## Cd2Mg2KAs3 [R-3m]
r2SCAN results
calculated bandgap: 0.61 eV

## AuLa2Si [Amm2]
r2SCAN+SOC results
calculated bandgap: 0.00 eV

## Pt3SeS5 [R3]
HSE06+D3(BJ) results
remark: doubtful: it relaxed to a cell whose proportions differ from the given one's by over 8%
calculated bandgap: 0.47 eV

## SnHg [Pm-3m]
r2SCAN results
calculated bandgap: 0.00 eV
expt.: SnHg (phase not stated): band gap 0 eV (a metal, no gap)

## Sn2Zn4CdMg5 [I4/mmm]
LDA results
calculated bandgap: 0.00 eV

## TiSe3 [P21/m]
vdW-DF3-opt2 results
calculated bandgap: 0.00 eV

## HfTiCN [I41md]
HISS results
calculated bandgap: 0.00 eV

## Sb4Se4BrCl3 [P3m1], uniaxial [1-100] strain of -3.6%
r2SCAN0 results
calculated bandgap: 2.30 eV

## BaS2 [I4/mcm], +1.5% (001) biaxial strain, out-of-plane dimension fixed
HSE06 results
calculated bandgap: 2.37 eV
expt.: BaS2 (C2/c): band gap 2.72 eV (nanostructure, diffuse reflectance)

## Sc2GeO5 [Cmc21]
TM results
calculated bandgap: 3.73 eV

## InSc2LuN4 [Pmmm]
HSEsol results
calculated bandgap: 1.59 eV

## CuAu-ordered AlGaN2 [P-4m2]
HSE06 results
calculated bandgap: 4.18 eV

## 1T-MoTe2 [P-3m1]
mTASK results
calculated bandgap: 0.00 eV
expt.: MoTe2 (P63/mmc): band gap 1.0 eV (single crystal, resistivity versus temperature)

## OsMn2C6As6 [P-31m]
HISS results
remark: doubtful
calculated bandgap: 0.28 eV

## RhAsS [P213]
r2SCAN results
calculated bandgap: 1.42 eV
expt.: RhAsS (phase not stated): band gap 1.2 eV

## Ru2SrGeAs [I4mm]
LDA (VWN) results
calculated bandgap: 0.00 eV